* Sn3TaS4Se4 (space group P3m1): r²SCAN+D3(BJ) (remark: without LO-TO splitting) highest optical phonon frequency at Γ 355 cm⁻¹
* zircon-type VLuO4 (space group I4_1/amd), +1.6% biaxial strain parallel to (001): r²SCAN (remark: without LO-TO splitting) highest optical phonon frequency at Γ 904 cm⁻¹; vs observed: unstrained VLuO4 (I41/amd): highest zone-centre phonon = 900 cm⁻¹ (single crystal, polarized micro-Raman spectroscopy)
* MgCaRh2Ge2 (space group P4mm): r²SCAN ρ 6.118 g/cc, average nearest-neighbor distance ⟨dNN⟩ 2.629 angstrom, unit-cell parameter a 4.104 angstrom, c-axis length 6.697 angstrom, avg. NN distance at the Mg site (18 neighbors) 3.412 angstrom
* Rb2CsBr3F6 (space group C2/m): r²SCANh cell volume per atom 28.2 Å³/atom
* HgMg4S5 (space group R3m): DD-RSH-CAM calculated band gap 3.10 eV
* Zn8SeTe7 (space group P3m1): GGA-PBEsol mh* (harmonic average over directions) 0.225 m0
* WAl2 (space group Cmcm): HSE (remark: doubtful: it includes the strain energy of another functional's geometry) formation energy from the elements -0.14 eV/atom
* Sn3Rh3Zr3Li2Na (space group Imm2), pressurized to 6 GPa: r²SCAN (remark: without LO-TO splitting) highest optical phonon frequency at Γ 411 cm⁻¹
* HfSeH2 (space group R3m), -0.75% biaxial strain parallel to (0001): vdW-DF3-opt1 cell volume per atom 11.7 Å³/atom
* GaSCl (space group P2_1/m): DD-RSH-CAM calculated smallest valence-to-conduction band gap at the same k-point 5.661 eV
* N2S3O2 (space group C2/c), at 8 GPa: r²SCAN+D3(BJ) unit-cell parameter a 15.28 angstrom, lattice constant b 4.186 angstrom, c-axis length 5.737 angstrom, ρ 2.859 g/cc, average nearest-neighbor distance ⟨dNN⟩ 1.512 angstrom, shortest S–X distance (X in the first shell) 1.472 angstrom; vs observed: N2S3O2 (C2/c): a = 16.329, b = 4.518 Å (X-ray structure determination, on the paper's own axes)
* InCu2Ca (space group P4/mmm): HSE Debye temperature ΘD from the average sound velocity 245.4 K
* Ge2SiN4 (space group Imma), -2.25% biaxial strain in the (001) plane, other dimensions held: optB88-vdW calculated band gap 2.54 eV
* AlGaAsSb (space group Pmm2): PET-OMAD-S (machine-learned potential) (remark: without LO-TO splitting) highest optical phonon frequency at Γ 339 cm⁻¹
* ZnCaK2F6 (space group Fm-3m): GGA-PBEsol (remark: doubtful) mh* (harmonic average over directions) 1.928 m0
* In5As3SO2 (space group Pmm2): GGA-PBEsol formation energy from the elements -0.48 eV/atom